DFT results

MACE-MPA-0 (machine-learned potential) predicts that monoclinic Li2RuO3 in C2/m, #12 (remark: doubtful: it relaxed to a cell whose proportions differ from the given one's by over 8%) has a volume of 9 Å³/atom.

DFT (LDA) gives L12 Pd3Sn in Pm-3m (+3% biaxial strain in the (111) plane) a volume of 16 Å³/atom. In experiments on unstrained Pd3Sn (Pm-3m), the volume is 15.71 Å³/atom (diffraction).

DFT-PBEsol predicts that hexagonal CsAcS2 in P63/mmc, #194 has a volume of 34 Å³/atom.

MACE-MPA-0 (machine-learned potential) gives monoclinic Y3PS2 in C2/c, #15 a volume of 22 Å³/atom.

DFT-PBEsol gives tetragonal Fe4IrAl5 in P4/mmm, #123 a volume of 12 Å³/atom.

HISS predicts that tetragonal Cu3CS4 in I-42m, #121 (ε_[001] = +0.5%, uniaxial) has a volume of 15 Å³/atom.

DFT (LDA) predicts that hexagonal BI3 in P63/m, #176 (under 8 GPa pressure) has a volume of 26 Å³/atom.

PET-OMAD-S (machine-learned potential) predicts that trigonal Sn5Ge6C in P3m1, #156 has a volume of 26 Å³/atom.